Computed values

We ran r²SCAN on Be3As2 [I41/acd] and found that its magnetic moment is 0.0 μB per atom.
When KNO [P-1] is calculated with r2SCANh, the magnetic moment is 0.0 μB per atom.
When PbBa2 [Pnma] is calculated with PBE, the magnetic moment is 0.0 μB per atom.
We ran r²SCAN on Sn2Rh3Sr [P6/mmm] and found that its magnetic moment is 0.0 μB per atom.
When InIrLu2 [Fm-3m] is calculated with r²SCAN, the magnetic moment is 0.0 μB per atom.
We ran PBE on Mo2C [Pnnm] and found that its magnetic moment is 0.0 μB per atom.
When Sc2KCsI6 [P-6] is calculated with r2SCAN+rVV10, the magnetic moment is 0.0 μB per atom.
When double perovskite IrCuSr2O6 is calculated with PBEsol, the magnetic moment is 0.0 μB per atom.
When cubic Laves phase Os2Np is calculated with r²SCAN, the magnetic moment is 1.0 μB per atom. When it is measured, the saturation moment per atom is 0.1467 μB (bulk magnetization).
When SOD-ZnO is calculated with r2SCANh, the magnetic moment is 0.0 μB per atom. Measurements on ZnO (P63mc) find a saturation moment per atom of 0.0045 μB (298 K, defect-induced magnetism, 480 nm thick film, maximum versus thickness; bulk is diamagnetic, SQUID magnetometry).
When GaZn2CuTe4 [I-4] is calculated with r2SCAN+rVV10, the magnetic moment is 0.0 μB per atom.
We ran r2SCAN+rVV10 on VCuK2S4 [Fddd] and found that its magnetic moment is 0.0 μB per atom.
When Cr3K2F9 [Cm] is calculated with r2SCAN+U, the magnetic moment is 0.8 μB per atom.
When Fr2MnTeO6 [P-6m2] is calculated with r2SCAN+U, the magnetic moment is 0.0 μB per atom.
We ran r²SCAN on Heusler InMnCu2 and found that its magnetic moment is 1.0 μB per atom. Measurements on InMnCu2 (Fm-3m) find a saturation moment per atom of 1.01 μB (L2_1 (Heusler), per Mn atom, from saturation magnetisation at 0 K, magnetic measurements).
We ran r²SCAN on MnSmSi [P4/nmm] (remark: 4f moments left out) and found that its magnetic moment is 0.0 μB per atom.
We ran r2SCAN+rVV10 on Cs2Se2 [P-62m] and found that its magnetic moment is 0.0 μB per atom.
When Ag2BaSiSe4 [I222] is calculated with HSE06, the magnetic moment is 0.0 μB per atom.
When CoCuRb3O5 [P1] is calculated with r²SCAN, the magnetic moment is 0.0 μB per atom.
When LiLa2AuO6 [P21/c] is calculated with PBE, the magnetic moment is 0.0 μB per atom.
We ran r²SCAN on WNaF7 [R3] and found that its magnetic moment is 0.0 μB per atom.
When InKSe2 [R-3m] is calculated with r²SCAN, the magnetic moment is 0.0 μB per atom.
We ran r2SCAN+U+rVV10 on VNiBr6 [R-3] (remark: the magnetic order is undecided) and found that its magnetic moment is 0.1 μB per atom.
We ran r²SCAN on BaSi5PN9 [Pmn2_1] and found that its magnetic moment is 0.0 μB per atom.
When Hf4Os7Sb6 [Im-3m] is calculated with PBE, the magnetic moment is 0.0 μB per atom.
When NbI4 [C2/m] is calculated with r2SCAN+D4, the magnetic moment is 0.0 μB per atom.
When PdNa2Br6 [R-3] is calculated with r2SCAN+rVV10, the magnetic moment is 0.0 μB per atom.
We ran PBE on CsCrTiCl6 [Imma] and found that its magnetic moment is 0.6 μB per atom.
We ran r²SCAN on Ga2NiZr [Cmcm] and found that its magnetic moment is 0.0 μB per atom.
We ran r²SCAN on Ti2OF4 [Immm] and found that its magnetic moment is 0.0 μB per atom.
When FeBaSiO4 [Cc] is calculated with r2SCAN+U, the magnetic moment is 0.0 μB per atom.
We ran r²SCAN on Al2Pt2Ni [P4/m] (remark: the magnetic order is undecided) and found that its magnetic moment is 0.1 μB per atom.